Calculated properties

compound  space group  method  atomic volume [Å³/atom]  lab value
GaPt₆Sb  P4/mmm  r2SCAN  15.8  -
GaSe₂Te  P1  r²SCAN+rVV10  28.6  -
La2MgPd4Sb3  P-4m2  r2SCAN  22.4  -
CoMg₂Sc₂  I4/mmm  r2SCAN  20.2  -
Ba₂Ca₃  Cmce  r2SCAN  53.8  -
AlMg₄Pt₁₅  P4/mmm  r2SCAN  15.1  -
Fe₇MnO₃₂P₈  Pm  r²SCAN+U  11.5  -
La3YBi3  P213  r²SCAN+rVV10  33.1  -
BaS₄TaTl  P2₁/m  r²SCAN+rVV10  29.6  -
RbNdHgTe3  Cmcm  r²SCAN+rVV10  36.0  -
Cd₂O₇Rb₂Si₂  P-31m  r2SCAN  13.5  -
BaCGa₂Ru₂  P4/mmm  r2SCAN  17.4  -
F₅IrLi  C2/c  r2SCAN  12.9  -
Au₃Cu  I4/mmm  r2SCAN  16.1  Au3Cu (Pm-3m): volume 17.07 Å³/atom (diffraction)
Ga₄InPd  I4/mcm  r2SCAN  18.6  -
IrP₂Ti₆  P-62m  r2SCAN  15.4  -
Ca₂P₃Pd₄  I-4m2  r2SCAN  17.9  -
Nb4VSn2  R-3m  r2SCAN  18.5  -
BrNd₃S₈Si₂  C2/c  r2SCAN  23.6  volume 22.97 Å³/atom (diffraction)
CaGaAlSe4  P4/nbm  r²SCAN+rVV10  24.8  -
F₈In₂Zn₃  C2/m  r²SCAN+rVV10  16.5  -
Pt2Ag2Au5  P-1  r2SCAN  16.9  -
MnNa₂ScTe₄  P2/m  r²SCAN+rVV10  27.6  -
S₄SeSn₅  C2/m  r²SCAN+rVV10  24.7  -
Au₂NbTa  Pmma  r2SCAN  17.6  -
InO₄Tl₅  C2/m  r²SCAN+rVV10  19.9  -
K₂MoNaO₄  I-4  r²SCAN+U  17.4  -
AlCoIrSc  F-43m  r2SCAN  14.3  -
CoFe  P4mm  r2SCAN  11.4  CoFe (Pm-3m): volume 11.66 Å³/atom (diffraction)
C16H20N10O8Zn  P-1  r²SCAN+rVV10  10.4  -
TaV3C2As2  P3m1  r2SCAN  12.4  -
CN₃O₄Y₈  R-3m  r2SCAN  14.4  -